{"formula": "B19 TiPd", "sg": "Pmma", "case": "(100) surface", "xc": "r2SCAN", "electron work function [eV]": 4.15}
{"formula": "SF6", "sg": "C2/m", "measured": "volume 12.64 Å³/atom (diffraction)", "xc": "r²SCAN+rVV10", "mean atomic volume [A^3/atom]": 11.7}